With HSE06 hybrid DFT, we obtain for monoclinic Sc6As2PSe3 in C2/m (uniaxially strained by +2.4% along [100]) (remark: without LO-TO splitting) a top zone-centre optical mode of 309 cm^-1. With HSE06 hybrid DFT, we obtain for tetragonal vanadium digermanide (VGe2) in I4/mmm (remark: without LO-TO splitting) a top zone-centre optical mode of 258 cm^-1. Calculations on rhombohedral In4BP5 in R3m with r2SCAN meta-GGA (remark: without LO-TO splitting) yield a top zone-centre optical mode of 711 cm^-1. Calculations on trigonal ordered Mg0.5Hg0.5S in P3m1 (uniaxially strained by +2.25% along [1-100]) with r2SCAN meta-GGA (remark: without LO-TO splitting) yield a top zone-centre optical mode of 356 cm^-1. With GGA-PBEsol, we obtain for triclinic RbCdPBr3Cl3 in P1 (remark: without LO-TO splitting) a top zone-centre optical mode of 405 cm^-1. Calculations on rhombohedral Ga5N4As in R3m with r2SCAN meta-GGA (remark: without LO-TO splitting) yield a top zone-centre optical mode of 666 cm^-1. Calculations on rhombohedral Mg3Sc2 in R-3m with SevenNet-l3i5 (machine-learned potential) (remark: without LO-TO splitting) yield a top zone-centre optical mode of 238 cm^-1. With r2SCAN meta-GGA, we obtain for tetragonal Rb2Cd2F4BrCl in I4mm (remark: without LO-TO splitting) a top zone-centre optical mode of 426 cm^-1. With GGA-PBEsol, we obtain for tetragonal AlGaSe5 in I-4 (remark: without LO-TO splitting) a top zone-centre optical mode of 370 cm^-1. Calculations on BiSeCl in Pmmn with DFT-LDA (remark: without LO-TO splitting) yield a top zone-centre optical mode of 213 cm^-1. With r2SCAN meta-GGA, we obtain for orthorhombic HfV2Si6 in C222 (remark: without LO-TO splitting) a top zone-centre optical mode of 427 cm^-1. With DFT-LDA, we obtain for AlB2-type calcium disilicide (at p = 5 GPa) (remark: without LO-TO splitting) a top zone-centre optical mode of 464 cm^-1. Experiment gives CaSi2 (layered Zintl phase, R-3m) at ambient pressure a highest zone-centre phonon of 415 cm⁻¹ (powder, Raman spectroscopy).